First-principles data

Q: What does MACE-MPA-0 (machine-learned potential) give for Y2ZrO3 (P-3m1)?
A: The arithmetic mean of the Voigt and Reuss shear moduli is 37.22 GPa, the modulus of elasticity (Hill average) is 103.2 GPa, the elastic stiffness constant C11 is 198.7 GPa, the elastic stiffness constant C12 is 128.7 GPa, the elastic stiffness constant C13 is 126.8 GPa and the elastic stiffness constant C33 is 202.8 GPa.

Task: estimate the LDA result for rhombohedral MgSnN2 (No. 166).
Answer: mh* (harmonic average over directions) 0.982 m0

Q: What does MGGAC give for zinc-blende AlN (+1.5% shear, axes [110] and [001])?
A: The computed Eg (direct) is 5.356 eV.
Experiment gives AlN (F-43m) a smallest direct gap of 5.93 eV (film, spectroscopic ellipsometry).

Q: What does PBEsol give for rhombohedral FeMn3Ni3 (No. 160)?
A: The density of states N(E) averaged over approximately EF ± 0.2 eV is 1.503 states/eV per atom.

Q: What does MACE-MPA-0 (machine-learned potential) give for rhombohedral Pb5SSe2Te2 (No. 160)?
A: The ΔHf is -0.5 eV/atom.

Q: What does HSE06@PBE give for hexagonal NaLiB2C2 (No. 187)?
A: The computed band gap is 1.8 eV.

Task: estimate the PBE0@PBE result for orthorhombic KLaHf2O6 (No. 38) (relaxed from the Cm phase).
Answer: computed band gap 6.1 eV

Task: estimate the PBEsol result for rhombohedral Ca4HgPb2 (No. 166).
Answer: lowest zone-center optical phonon frequency (negative if imaginary) 42.77 cm-1

Task: estimate the r²SCAN result for orthorhombic Fe6In2SnPb3 (No. 44) (at a pressure of 3 GPa) (remark: not the ground state).
Answer: density of states N(E) averaged over approximately EF ± 0.4 eV 0.532 states/eV per atom, spin polarisation of the electronic states near the Fermi level -26.88 % and maximum local spin moment 2.636 μB

Q: What does PET-OMat-S (machine-learned potential) give for beta-USi2 ((10-10) in-plane biaxial strain of +3%)?
A: The lowest zone-center optical phonon frequency (negative if imaginary) is 130.1 cm-1.

Q: What does HSEsol give for tetragonal Ag3InAl2Se6 (No. 122) (remark: doubtful: it includes the strain energy of another functional's geometry)?
A: The E − E(I-4 ordering) is 0.791 meV per atom.

Q: What does PET-OMat-S (machine-learned potential) give for Mn2B3 (P63/mmc)?
A: The bulk modulus K is 289 GPa.

Task: estimate the r²SCAN result for Sc9Al3O2 (P-3m1) (-3.6% uniaxial strain along [11-20]).
Answer: a-axis lattice constant 6.224 Å, cell parameter along the c axis 7.695 Å, crystal density 3.412 g/cc, average nearest-neighbor distance 2.362 Å, shortest O nearest-neighbour distance 2.156 Å and distance from oxygen to the furthest atom in its first coordination sphere 2.230 Å

Q: What does MS-B86bl give for tetragonal Fe4Ni2InGa (No. 115)?
A: The computed band gap is 0.0 eV.

Task: estimate the r²SCAN result for monoclinic Li2MgSiS2Te2 (No. 5).
Answer: bulk modulus K 37 GPa

Task: estimate the PBEsol result for monoclinic BaCuBiS3 (No. 11) (ε_[010] = +1.5%, uniaxial).
Answer: V/N 25 Å^3/atom

Q: What does PBEsol give for GdMnRuGe2 (I-4m2) (+3% biaxial strain in the (001) plane)?
A: The V/N is 18 Å^3/atom.

Task: estimate the vdW-DF-cx+U result for rhombohedral Gd2C (No. 166).
Answer: density of states N(E) averaged over approximately EF ± 0.2 eV 0.579 states/eV per atom, Fermi velocity averaged over the Fermi surface 3.080 10⁵ m/s, spin polarisation of the electronic states near the Fermi level -6.26 % and maximum local spin moment 7.058 μB

Task: estimate the HISS result for TaPd2Ni (I4/mmm).
Answer: computed band gap 0.0 eV

Task: estimate the PET-OMat-S (machine-learned potential) result for chalcopyrite-type ZnSiP2 ((110) in-plane biaxial strain of -0.8%).
Answer: E_strained − E_unstrained 1.380 meV per atom and average in-plane stress (tensile positive) -1.475 GPa

Task: estimate the LDA result for Zr5SSe9 (P3m1) (at 1.5 GPa) (remark: doubtful: the gap is so narrow that the bands may be crossed or inverted).
Answer: computed Eg (direct) 0.765 eV

Task: estimate the PBEsol result for orthorhombic LaTeO (No. 64).
Answer: computed band gap 0.0 eV

Task: estimate the vdW-DF result for Zn8Si (I4/mmm) (remark: doubtful: it includes the strain energy of another functional's geometry).
Answer: ΔHf 0.1 eV/atom

Q: What does WC give for tetragonal MnZn (No. 123) (++− spin pattern)?
A: The net magnetization is 0.4 Bohr magnetons per atom.